First-principles data

- monoclinic GaCrCu2O4 (C2/m, No. 12): AM05+U largest spin moment on one atom 2.995 μB
- pyrophanite (TiMnO3) (R-3): HSE06 hybrid DFT (remark: not the ground state) largest spin moment on one atom 4.366 μB; vs measured: ordered moment 4.529 μB (for Mn, 5 K, neutron powder diffraction)